DFT results

crystal  symmetry  case  experiment  method  remark  enthalpy of formation [eV per atom]
CsLiTlBi  R3m  -  -  DFT-PBEsol  -  -0.4
MnFe2PtPd2  C2/m  -  -  DFT-r2SCAN  -  -0.3
La2Ni4InSi3  P-4m2  -  -  LAK  doubtful: it includes the strain energy of another functional's geometry  -0.6
TiPt6Ge6  P6/mmm  -  -  DFT-r2SCAN  -  -0.2
Be2Ge  Fm-3m  -  -  DFT-r2SCAN  -  0.2
CuAgAsO3  Pc  -  -  DFT-HSE06  -  -0.7
Mg3La3RuPd2  P-62m  -  -  r2SCAN+rVV10  -  -0.5
ScPb2TaO6  P4/mbm  -  -  DFT-HSE06  -  -2.4
HfCuF6  P-3  -  -  DFT-r2SCAN  doubtful: it includes the strain energy of another functional's geometry  -3.1
Y3ScIn4  Im-3m  -  -  DFT-r2SCAN  -  -0.6
Ba2IrZnO6  Fm-3m  -  -  MACE-MPA-0 (machine-learned potential)  -  -1.9
VWZr2C4  R-3m  -  -  RPA@r2SCAN  -  -0.6
Cu2YMnSe4  I-42m  -  -  MS-PBEl  doubtful: it includes the strain energy of another functional's geometry  -0.7
C23H11F5Se2S2  P-1  -  -  rVV10  -  -0.2
Ba3Hg4Ge2  C2/m  -  -  PET-MAD-S 1.6 (machine-learned potential)  -  -0.6
Ca3Mg2Cu2P4  P-3m1  -  -  DFT-PBEsol  -  -0.9
Pb4Zn2Se3Te3  C2/m  -  -  SOGGA  -  -0.3
W2TiS2Se2Te2  P3m1  -  -  r2SCAN+D3(BJ)  -  -0.7
TaCoIrAl5  P2  P2 ordering  -  DFT-PBEsol  -  -0.4
NbMo2O8  P-3m1  -  -  DFT (LDA)  doubtful: it includes the strain energy of another functional's geometry  -2.5
Sn3Pb4Si3  Imm2  -  -  vdW-DF2  doubtful: it includes the strain energy of another functional's geometry  0.3
Nb2CoIrNi8  P-4m2  -  -  OFR2  doubtful: it includes the strain energy of another functional's geometry  -0.2
TiAg  Imma  -  TiAg (P4/nmm): formation enthalpy -3.199 kJ/mol (powder, direct synthesis calorimetry)  rev-vdW-DF2  doubtful: it includes the strain energy of another functional's geometry  0.1
ThSnS3  P2_1/m  -  -  MS1  -  -1.3
Lu2Ni2O7  Fd-3m  -  -  DFT-HSE06  -  -2.1
Ni4In  Imma  -  -  DFT-r2SCAN  -  0.0
K5H4F  R-3m  -  -  vdW-DF3-opt2  -  -0.8
In3Al3S2Te4  Cm  -  -  DFT-r2SCAN  doubtful: it includes the strain energy of another functional's geometry  -0.5
IrCuMgGa  I-4m2  -  -  DFT-r2SCAN  -  -0.3
MgTiPd4  Cmmm  -  -  DFT-HSE06  -  -0.7
CdBe2HgS4  I-42m  -  -  PET-OMat-S (machine-learned potential)  -  -0.6
CeAg3As2  P-3m1  -  -  DFT-r2SCAN  -  -0.5